First-principles data

Formula; Symmetry; Functional; Volume [Å³ per atom]; observed
tetradymite-type Sb2Te2Se; R-3m; rev-vdW-DF2; 30.9; volume = 30.32 Å³/atom (302 K, diffraction)